Simulation summary

Within GGA-PBE, IrNi5Cu2Al8 (Cmmm) is found to have a density of states within about 0.4 eV of the Fermi level of 0.361 states/eV per atom.

Within GGA-PBEsol, O$_5$V$_2$ (Pmm2, #25) is found to have a density of states within about 0.4 eV of the Fermi level of 0.157 states/eV per atom.

HfSi$_8$Ti$_3$Zr$_4$ (Pm, #6) (-0.75% biaxial strain in the (001) plane) was studied in GGA-PBE, where its density of states within about 0.4 eV of the Fermi level equals 0.357 states/eV per atom, its energy relative to the unstrained cell equals 1.874 meV/atom and its mean in-plane stress, positive in tension equals -2.384 GPa.

Within vdW-DF2, Hf$_2$NbO$_8$Ti (Cmm2, #35) (+3% shear strain between [001] and [100]) (remark: doubtful) is found to have a density of states within about 0.4 eV of the Fermi level of 0.319 states/eV per atom and a spin polarisation near the Fermi level of 56.27 %.

S$_2$Se$_2$WZr (Pm, #6) was studied in GFN1-xTB (tight binding) (remark: doubtful: it relaxed to a cell whose proportions differ from the given one's by over 8%), where its density of states within about 0.4 eV of the Fermi level equals 0.530 states/eV per atom, its shear modulus (Hill average) equals 19.44 GPa, its Young's modulus (Hill average) equals 51.84 GPa and its Poisson's ratio (Hill average) equals 0.334.

rhombohedral Sb (R-3m) (started as R-3m) was studied in GGA-PBE (remark: doubtful), where its density of states within about 0.4 eV of the Fermi level equals 0.186 states/eV per atom.

Experiment gives ZrFe6Ge6 (P6/mmm) an ordered moment of 1.96 μB (for Fe, 2 K, powder neutron diffraction). Within GGA-PBE, ZrFe6Ge6 (P6/mmm) is found to have a density of states within about 0.4 eV of the Fermi level of 0.856 states/eV per atom, a spin polarisation near the Fermi level of -20.35 % and a largest spin moment on one atom of 1.941 μB.

MoNbSe$_8$W$_2$ (Pmm2, #25) (+1.5% biaxial strain in the (010) plane) was studied in GFN1-xTB (tight binding) (remark: doubtful: the average over energy may be far from the value at the Fermi level itself, and can even change the other way), where its density of states within about 0.4 eV of the Fermi level equals 0.311 states/eV per atom.

Within optB88-vdW, PdS$_2$ (Pbca, #61) (+1.6% biaxial strain in the (010) plane) is found to have a density of states within about 0.4 eV of the Fermi level of 0.189 states/eV per atom.

FeNi2O4 (Fd-3m) was studied in WC (remark: doubtful), where its density of states within about 0.4 eV of the Fermi level equals 0.762 states/eV per atom.

Within vdW-DF-C09, m-B$_3$Ni$_4$ (-2% biaxial strain in the (100) plane) is found to have a density of states within about 0.4 eV of the Fermi level of 0.429 states/eV per atom, an energy relative to the unstrained cell of 9.045 meV/atom and a mean in-plane stress, positive in tension of -8.724 GPa.

HfO$_4$W (Pc, #7) (+3% uniaxial strain along [001], other dimensions held) was studied in r²SCAN, where its density of states within about 0.4 eV of the Fermi level equals 0.346 states/eV per atom.

Within GGA-PBE, CN$_7$Zr$_8$ (C2/m, #12) (+1.2% uniaxial strain along [100]) is found to have a density of states within about 0.4 eV of the Fermi level of 0.314 states/eV per atom, an energy relative to the unstrained cell of 1.780 meV/atom and a uniaxial stress, positive in tension of 4.058 GPa.

Within TPSS, GeHfSiZr (Pm, #6) is found to have a density of states within about 0.4 eV of the Fermi level of 0.344 states/eV per atom.

Within LAK, ordered Mo$_{0.5}$W$_{0.5}$N (P-6m2, #187) (P-6m2 order with 25% unlike pairs) is found to have a density of states within about 0.4 eV of the Fermi level of 0.563 states/eV per atom.

CN$_5$Nb$_2$Zr$_4$ (Pm, #6) (+1% biaxial strain in the (100) plane) was studied in GGA-PBEsol, where its density of states within about 0.4 eV of the Fermi level equals 0.346 states/eV per atom, its energy relative to the unstrained cell equals 3.569 meV/atom and its mean in-plane stress, positive in tension equals 5.085 GPa.